Simulation summary

| Formula | Symmetry | Case | measured | Theory | Remark | Result |
|---|---|---|---|---|---|---|
| tetragonal Li2FeCoP2 | P-4m2 | - | - | PBEsol | doubtful: the average over energy may be far from the value at the Fermi level itself, and can even change the other way | N(E) within ~0.2 eV of EF 0.237 states/eV per atom |
| trigonal ordered In0.625Al0.375N | P3m1 | - | - | PBE | - | average volume per atom 14 Å³/atom |
| orthorhombic BaSrSnTiO6 | Pmm2 | - | - | LDA | doubtful | hole effective mass (harmonic mean over directions) 1.070 mₑ |
| tetragonal La2ScAlO6 | P4/mmm | - | - | mBJ | doubtful | hole effective mass (harmonic mean over directions) 2.086 mₑ |
| tetragonal ordered Zr0.5Ti0.5O2 | P-4m2 | at 10 GPa | Zr0.5Ti0.5O2 (alloy, Pbcn) at ambient pressure: band gap 3.65 eV (diffuse reflectance at room temperature) | LDA | - | calculated direct gap Eg,dir 2.446 eV |
| hexagonal HfSeTe | P63mc | - | - | rev-vdW-DF2 | - | calculated E_gap 0.0 eV |
| tetragonal MnFePt3Ni3 | P-4m2 | +3% biaxial strain in the (001) plane | - | r2SCAN | - | N(E) within ~0.2 eV of EF 0.438 states/eV per atom; spin polarisation of the electronic states near the Fermi level -32.88 %; highest spin moment of any atom 3.981 μB; E_strained − E_unstrained 17.75 meV atom⁻¹; average of the two in-plane principal stresses (tension taken as positive) 6.772 GPa |
| TiV3O8 | Cm | -3.6% biaxial strain in the (001) plane, other dimensions held | - | rSCAN | - | magnetic moment per atom 0.2 μB per atom |
| orthorhombic strontium titanium trioxide | Amm2 | - | SrTiO3 (Pm-3m): volume 11.91 Å³/atom (diffraction) | LDA | doubtful | average volume per atom 12 Å³/atom |
| Cd2LiGe | F-43m | at 3 GPa | - | PBEsol | - | N(E) within ~0.2 eV of EF 0.391 states/eV per atom; average electron speed at the Fermi level 9.313 10⁵ m/s |
| orthorhombic KFeBO3 | P212121 | - | - | PBE+U | - | unit-cell edge length a 7.011 Å; b-axis lattice constant 7.028 Å; unit-cell parameter c 7.051 Å |
| trigonal TiSSe | P-3m1 | +1% uniaxial strain along [1-100] | - | PBE+D3(BJ) | - | avg. transverse strain εT -0.186 % |
| Zr3S5Te | - | atomically thin sheet | - | PBE | - | E_form -1.5 eV atom⁻¹ |
| tetragonal ordered In0.5Ga0.25Al0.25Sb | P-4m2 | - | - | LDA | - | bulk modulus B 51 GPa |
| SnSiN2O | Cc | - | - | PBE | - | electron effective mass 0.40 mₑ |
| rhombohedral ordered Mg0.5Zn0.5O | R-3m | - | - | PBE+D3 | - | electron effective mass 0.26 mₑ |